At the r2SCAN+rVV10 level, MoSTe (R3m, No. 160) (remark: without LO-TO splitting) shows a maximum zone-center phonon frequency (no LO-TO splitting) of 416 cm-1.

At the MACE-MPA-0 (machine-learned potential) level, hexagonal trisodium antimonide (P63/mmc, No. 194) (remark: without LO-TO splitting) shows a maximum zone-center phonon frequency (no LO-TO splitting) of 188 cm-1.

At the PBE level, AlFe2V (Fm-3m, No. 225) (remark: without LO-TO splitting) shows a maximum zone-center phonon frequency (no LO-TO splitting) of 375 cm-1.

At the PET-OMat-S (machine-learned potential) level, Ga2InNSb2 (P3m1) (remark: without LO-TO splitting) shows a maximum zone-center phonon frequency (no LO-TO splitting) of 498 cm-1.

At the PBEsol level, tungsten digermanide (I4/mmm, No. 139) (-0.5% isotropic strain within the (100) plane) (remark: without LO-TO splitting) shows a maximum zone-center phonon frequency (no LO-TO splitting) of 273 cm-1.

At the rVV10 level, WMoS4 (P-6m2) (on the lattice of WMoSe4) (remark: without LO-TO splitting) shows a maximum zone-center phonon frequency (no LO-TO splitting) of 417 cm-1.

In the lab, unstrained HfS2 (1T, P-3m1) shows a highest zone-centre phonon of 337.4 cm⁻¹ (single crystal, 300 K, Raman scattering). At the PBE+D3(BJ) level, hafnium(IV) sulfide (P-3m1, No. 164) (in the unit cell of HfSe2) (remark: without LO-TO splitting) shows a maximum zone-center phonon frequency (no LO-TO splitting) of 308 cm-1.

At the SevenNet-0 (machine-learned potential) level, CrTaN2 (P4/mmm) (remark: without LO-TO splitting) shows a maximum zone-center phonon frequency (no LO-TO splitting) of 450 cm-1.

At the PBE level, PbLi4Se2I2 (P4/mmm, No. 123) (remark: without LO-TO splitting) shows a maximum zone-center phonon frequency (no LO-TO splitting) of 406 cm-1.

At the PET-OMat-S (machine-learned potential) level, NbRuTiN3 (P3m1, No. 156) (remark: without LO-TO splitting) shows a maximum zone-center phonon frequency (no LO-TO splitting) of 582 cm-1.

According to PBE, SnGeSeTe (Pmm2, No. 25) (remark: without LO-TO splitting) has a maximum zone-center phonon frequency (no LO-TO splitting) of 165 cm-1.

At the PET-OMAD-S (machine-learned potential) level, hcp copper (remark: without LO-TO splitting) shows a maximum zone-center phonon frequency (no LO-TO splitting) of 255 cm-1.